First-principles data

compound	symmetry	system	experiment	functional	remark	result
Bi2CdK4	R-3m	-	-	HSE06@PBE	-	calculated VBM–CBM gap 0.88 eV
LiSbTe2	R-3m	-	-	PET-OMat-S (machine-learned potential)	-	bulk modulus 33 GPa
MoNiO3	R-3	ε_biax = +2% in the (0001) plane, all other strains zero	-	r²SCAN+rVV10	-	net magnetization 0.20 μ_B/atom
Al2Mo3Hf2Ta	C2	-	-	SevenNet-l3i5 (machine-learned potential)	-	cell volume per atom 17.3 Å^3/atom
AgTi2ZrN	P4/mmm	uniaxial strain ε = +2% along [110]	-	DFT (r2SCAN)	without LO-TO splitting	top zone-centre optical mode 594 1/cm
Zn3CrZr2	R-3m	-	-	optB86b-vdW	-	calculated VBM–CBM gap 0.00 eV
Pd4W	I4/m	-	-	DFT (r2SCAN)	-	bulk resistivity × MFP, c direction 10.39 10⁻¹⁶ Ω m²
Hf3SSe5	P3m1	-	-	r²SCAN+rVV10	without LO-TO splitting	top zone-centre optical mode 305 1/cm
C49 TiSi2	Cmcm	uniaxial strain ε = +4.5% along [001]	-	hybrid DFT (HSE06)	-	DOS within ~0.2 eV of EF 0.219 states/eV per atom; total energy per atom referenced to zero strain 25.05 meV atom⁻¹; stress along the uniaxial loading direction (positive for tension) 12.50 GPa
Pt	-	uniaxial strain ε = +1% along [001]	unstrained Pt (Fm-3m): volume = 15.08 Å³/atom (diffraction)	DFT (r2SCAN)	-	cell volume per atom 15.3 Å^3/atom
Mg2OS	Pmmn	external pressure of 4 GPa	-	mTASK	-	calculated lowest direct band-gap energy E_dir 5.448 eV
Sn2PtNi	P-3m1	-	-	hybrid DFT (HSE06)	-	min. optical phonon freq. at Γ (imag. as negative) 122.6 1/cm